Calculated properties

tetragonal KO2 by AM05 → unit-cell edge length a 3.926 Å, lattice constant c 6.679 Å; vs observed: a = 5.7 Å (C11, CaC2 type, face-centred tetragonal cell)
WAl4 (Cm) by PBEsol → E_form -0.14 eV/atom
CrS (C2/c) by PBEsol → E_form -0.55 eV/atom; vs observed: formation enthalpy = -155.65 kJ/mol (monoclinic, 298 K)
zircon (ZrSiO4) by revTPSS → unit-cell edge length a 6.651 Å, lattice constant c 6.002 Å; vs observed: a = 6.6, c = 5.98 Å (zircon)
chalcopyrite ZnGeAs2 (I-42d) by B3LYP → bulk modulus K 60 GPa
H4B2O4 (P2_1/c) by r2SCAN → E_form -1.41 eV/atom; vs observed: H4B2O4 (phase not stated): formation enthalpy = -1410 kJ/mol, or -1.461 eV/atom (single crystal, 298.15 K, solution reaction calorimetry)
KAg2SbS3 (P-1) by vdW-DF3-opt2 → calculated direct band gap 1.56 eV
hexagonal ReB2 (P6_3/mmc) by HSE06 → volume 9.0 Å³ per atom; vs observed: volume = 9.08 Å³/atom (diffraction)
filled skutterudite LaOs4Sb12 by AM05 → unit-cell edge length a 9.297 Å; vs observed: a = 9.309 Å (filled skutterudite, powder X-ray diffraction)
KYbSiS4 (P2_1) by optB88-vdW → unit-cell edge length a 6.437 Å, unit-cell parameter b 6.549 Å, lattice constant c 8.488 Å, β 108.01 deg; vs observed: a = 6.316, b = 6.557, c = 8.571 Å (single crystal, 298 K, single-crystal X-ray diffraction, on the paper's own axes)
sphene (CaTiSiO5) (C2/c) by revPBE → elastic stiffness constant C33 227 GPa, elastic stiffness constant C44 54.8 GPa, elastic stiffness constant C66 69.9 GPa
K3SmAs2S8 (C2/c) by revPBE+D3 (remark: 4f levels left out) → calculated direct band gap 1.77 eV; vs observed: band gap = 2.2 eV (UV/vis/NIR spectroscopy)
YAG (Y3Al5O12) (Ia-3d) by PBE → bulk modulus K 168 GPa; vs observed: bulk modulus = 185 GPa (garnet, single crystal)
spinel Sn3N4 (Fd-3m) by r²SCAN+rVV10 → cohesive energy 4.24 eV/atom
cubic Y2O3 (Ia-3) by BEEF-vdW → volume 15.3 Å³ per atom; vs observed: volume = 14.91 Å³/atom (diffraction)
Ba2YCu4O8 (Cmmm) by vdW-DF3-opt2 → spin moment of copper 0.00 Bohr magnetons
body-centered cubic Mo by LDA → elastic stiffness constant C33 518 GPa, elastic stiffness constant C44 108 GPa, elastic stiffness constant C66 108 GPa; vs observed: C44 = 110 GPa (bcc)
Mn2O3 (Pbca) by PBE+D3 (remark: D3 may have made this false) → volume 10.4 Å³ per atom; vs observed: volume = 10.43 Å³/atom (diffraction)
α-ThC2 (C2/c) by HSE06+D3 → E_form -0.31 eV/atom; vs observed: formation enthalpy = -117.2 kJ/mol (monoclinic, 298 K)
ThOS (P4/nmm) by PBEsol → unit-cell edge length a 3.939 Å, lattice constant c 6.706 Å; vs observed: a = 3.963, c = 6.746 Å (PbFCl type)
NbBr5 (P-1) by BLYP (remark: it relaxed far from the starting structure) → unit-cell edge length a 11.786 Å, unit-cell parameter b 12.591 Å, lattice constant c 15.083 Å, interaxial angle alpha 113.82 deg, β 88.80 deg, unit-cell parameter γ 116.84 deg
LiAlO2 (P4_12_12) by SCAN → volume 10.3 Å³ per atom; vs observed: volume = 10.52 Å³/atom (diffraction)
C15 LaRh2 (Fd-3m) by PBEsol → unit-cell edge length a 7.579 Å; vs observed: a = 7.64 Å (experimental value quoted from earlier work)
BaSn2S5 (Pccn), on the r2SCAN+rVV10 structure by PBE0 → calculated VBM–CBM gap 3.18 eV; vs observed: BaSn2S5 (orthorhombic): band gap = 2.35 eV (single crystal, approximate value)
CsLu7Se11 (Cmce) by HSE06 → unit-cell edge length a 16.072 Å, unit-cell parameter b 13.952 Å, lattice constant c 19.646 Å; vs observed: a = 15.849, b = 13.858, c = 19.509 Å (293 K, diffraction, on the paper's own axes)
D022 TaAl3 by optB88-vdW → unit-cell edge length a 3.854 Å, lattice constant c 8.568 Å; vs observed: a = 3.84, c = 8.56 Å (DO22)
rutile NiF2 (P4_2/mnm) by r2SCAN → unit-cell edge length a 4.653 Å, lattice constant c 3.064 Å; vs observed: a = 4.65, c = 3.083 Å (rutile)
B1 NaI by HSEsol → maximum Gamma-point phonon wavenumber with the LO-TO correction 174 cm-1, LO phonon frequency at Γ 174 cm-1; vs observed: zone-centre LO phonon = 182 cm⁻¹
CaMg2Bi2 (P-3m1) by PBE0 → calculated direct band gap 1.58 eV
alpha-MnAs by HSE06+D3 → net spin moment 1.99 μB/atom; vs observed: saturation moment per atom = 1.7 μB (NiAs type)
Sc5Pb3 (P6_3/mcm) by optB86b-vdW → net spin moment 0.00 μB/atom
cubic Na2S by HSEsol → calculated direct band gap 3.47 eV